Computed values

crystal; space group; case; method; remark; static ε_r; experimental value
anatase TiO2; I41/amd; +1.2% biaxial strain in the (001) plane; DFT (PBE); doubtful; 88.3; unstrained TiO2 (anatase, I41/amd): static permittivity 31 (298 K, at 1 MHz)
wurtzite LiF; P63mc; +2% biaxial strain in the (11-20) plane, other dimensions held; DFT (PBEsol); -; 4.6; unstrained LiF (Fm-3m): static permittivity 9.27 (298 K, static field)
CdI2-type hafnium disulfide; -; under +2.25% shear between [1-100] and [0001]; PBE+D3(BJ); -; 30.2; unstrained HfS2 (CdI2 type, P-3m1): static permittivity 23.1 (in the basal plane, 298 K, from oscillator fit to reflectance, infrared reflectance)
wurtzite magnesium telluride; -; relaxed from Cmc2_1; DFT (PBEsol); -; 7.9; static permittivity 6.1 (β, wurtzite)
wurtzite aluminum nitride; -; (10-10) biaxial strain, ε = +0.8%; DFT (PBEsol); -; 8.7; unstrained AlN (hexagonal, P63mc): static permittivity 8.5
cubic tin dioxide (SnO2); Fd-3m; -; DFT (PBEsol); -; 7.1; SnO2 (cassiterite, P42/mnm): static permittivity 13 (natural mineral grains)
LiMgAlF6; P312; -; DFT (PBEsol); -; 5.8; -
lithium niobite (LiNbO2); -; -; DFT (PBE); -; 15.8; -
SrPbTi2O6; Pmm2; +4.5% shear strain between [001] and [100]; r2SCAN meta-GGA; -; 75.8; unstrained SrPbTi2O6 (alloy, P4mm): static permittivity 813 (298 K, dielectric measurement at 100 Hz)
cubic perovskite RbZnF3; Pm-3m; -; DFT (PBEsol); -; 8.2; -
ZrCoBi; F-43m; +0.75% uniaxial strain along [110]; DFT (PBEsol); -; 29.4; -
perovskite potassium magnesium fluoride; Pm-3m; -; DFT (PBEsol); -; 7.0; static permittivity 5.39 (single crystal, infrared reflectivity at room temperature)